Calculated properties

IrWO5 (space group Amm2) was studied in PET-OMat-S (machine-learned potential), where its volume equals 13.6 Å³ per atom.

Within PBE+D3(BJ), AuTeI (space group P21/c) is found to have a volume of 31.8 Å³ per atom. As measured, it has a volume of 32.36 Å³/atom (diffraction).

Within PBE, L10 NiZn (space group P4/mmm) (-1.6% biaxial strain in the (001) plane) is found to have a volume of 12.0 Å³ per atom. As measured, unstrained NiZn (P4/mmm) has a volume of 12.19 Å³/atom (diffraction).

Within rVV10, PbZnSeTe (space group R3m) is found to have a volume of 33.1 Å³ per atom.

SrBiSi2 (space group P4/mmm) (at 0.5 GPa) was studied in PBE, where its volume equals 24.4 Å³ per atom.

Within LDA, ordered TiW0.5Mo0.5Si2 (space group Pm) (+2% biaxial strain in the (001) plane) is found to have a volume of 14.3 Å³ per atom.

NbPt2Si3 (space group Pmc21) was studied in PET-OMAD-S (machine-learned potential), where its volume equals 15.1 Å³ per atom.

ordered Hf0.5Ti0.5NbO4 (space group Cmm2) (+1.5% biaxial strain in the (010) plane) was studied in MACE-MPA-0 (machine-learned potential), where its volume equals 12.3 Å³ per atom.

ordered In0.5Al0.5P0.5Sb0.5 (space group P3m1) (+0.75% biaxial strain in the (11-20) plane) was studied in PET-OMAD-S (machine-learned potential), where its volume equals 27.4 Å³ per atom.

InGaAs2 (space group P3m1) was studied in PBE, where its volume equals 26.7 Å³ per atom.

Within MACE-MPA-0 (machine-learned potential), K3NaCrCl6 (space group R-3m) (at 2 GPa) is found to have a volume of 27.1 Å³ per atom.

ordered SnZr0.5Ti0.5O3 (space group Amm2) (+0.75% biaxial strain in the (001) plane) was studied in SevenNet-0 (machine-learned potential), where its volume equals 14.5 Å³ per atom.

Within PET-MAD-S 1.6 (machine-learned potential), ordered Ge0.4Si0.6 (space group R3m) is found to have a volume of 21.1 Å³ per atom.

Within PBE+D3(BJ), Ti2S3Se (space group P3m1) (-0.8% biaxial strain in the (0001) plane) is found to have a volume of 19.0 Å³ per atom.

Within MACE-MPA-0 (machine-learned potential), FePtNi2 (space group P-6m2) (+2.4% uniaxial strain along [1-100]) is found to have a volume of 12.8 Å³ per atom.

Within PET-OMat-S+D3(BJ) (machine-learned potential), ordered Sc0.8In0.2N (space group I4/m) (-0.8% biaxial strain in the (100) plane) is found to have a volume of 11.4 Å³ per atom.

Within PBE, Pb2ScNbO6 (space group Amm2) is found to have a volume of 14.4 Å³ per atom.

PdCoSi4 (space group P4/mmm) was studied in PBEsol, where its volume equals 14.0 Å³ per atom.

Within PBEsol, ScYAl2N4 (space group P2/m) (-1.5% biaxial strain in the (010) plane) is found to have a volume of 10.3 Å³ per atom.

Within PBE, B2 LiHg (-0.75% uniaxial strain along [110]) is found to have a volume of 17.2 Å³ per atom. As measured, unstrained LiHg (Pm-3m) has a volume of 17.76 Å³/atom (diffraction).

ordered Ge0.75Si0.25 (space group Cm) was studied in Tersoff (force field), where its volume equals 21.9 Å³ per atom.

Within PET-OMat-S (machine-learned potential), hcp Cu (space group P63/mmc) (+1.2% biaxial strain in the (11-20) plane) is found to have a volume of 12.0 Å³ per atom. Experimentally, unstrained Cu (Fm-3m) has a volume of 11.58 Å³/atom (diffraction).

Within PET-MAD-S 1.6 (machine-learned potential), zinc germanium diarsenide (ZnGeAs2) (space group P-4m2) is found to have a volume of 22.6 Å³ per atom. Measurements on ZnGeAs2 (I-42d) find a volume of 22.40 Å³/atom (diffraction).

Within rigid-ion Morse (force field), Ba2TiSnO6 (space group P4/mmm) (-2% biaxial strain in the (110) plane) is found to have a volume of 13.1 Å³ per atom.